Computed values

Formula & Symmetry & Case & Functional & Theoretical widest gap near the Fermi level [eV] & Theoretical gap between filled and empty levels [eV] & observed \\
\hline
orthorhombic Cs2As3 & Fmmm & - & DD-RSH-CAM & 1.478 & 1.478 & - \\
HfS3 & P21/m & - & HSE06+D3(BJ) & 1.974 & 1.974 & optical gap = 2.8 eV (ZrSe3 type, optical absorption) \\
trigonal Cd2Hg4STe5 & P3m1 & neutral missing Te atom (V_Te) (site 1 of 5), 36 atoms/cell & MN15 & 1.204 & 1.204 & - \\
orthorhombic MgZn3O4 & Cmcm & neutral missing O atom (V_O) (site 1 of 2), 32 atoms/cell & LDA & 1.994 & 1.994 & Mg0.25Zn0.75O (alloy, wurtzite, P63mc): band gap = 3.8 eV (film, 300 K, optical absorption) \\
rhombohedral Al6Ge5 & R-3c & - & HSE06 & 0.966 & 0.966 & - \\
PdSeO3 & - & 2D form & r2SCAN+rVV10 & 0.492 & 0.492 & - \\
Ba4SeTe3 & Pmmm & Sb substituting for Te (site 2 of 2), 1 in 12 & PBEsol & 1.101 & 0.000 & - \\
Cs3GaP2 & P21/c & Cd substituting for Ga (site 1 of 2), 1 in 8 & AM05 & 0.923 & 0.000 & - \\